First-principles data

β-cristobalite SiO2 (space group I-42d)
functional: PBE0@PBE
theoretical smallest direct gap: 8.396 eV
measured: SiO2 (P42/mnm): optical gap = 8.75 eV (single crystal, 290 K, optical absorption threshold)

BaGaGeH (space group P3m1)
functional: DFT-LDA
remark: doubtful: the gap is so narrow that the bands may be crossed or inverted
theoretical smallest direct gap: 0.169 eV

Ruddlesden-Popper TiSr2O4, (001) biaxial strain, ε = -2%
functional: GGA-PBEsol
theoretical smallest direct gap: 2.208 eV

Ca3SbCl3 (space group Pm-3m)
functional: GGA-PBEsol
theoretical smallest direct gap: 1.648 eV